First-principles data

Within GGA-PBEsol, hexagonal rhenium trioxide (P6/mmm) is found to have a volume of 10 Å³/atom. Experimentally, ReO3 (Pm-3m) has a volume of 13.02 Å³/atom (diffraction).

rhombohedral LaY3Zr4O14 (R-3m) was studied in GGA-PBEsol, where its volume equals 13 Å³/atom.

monoclinic Fe2PtNi4 (Cm) was studied in EAM (force field), where its volume equals 11 Å³/atom.

Within HSE, tetragonal K2CdCl2Br2 (I4/mmm) is found to have a volume of 32 Å³/atom.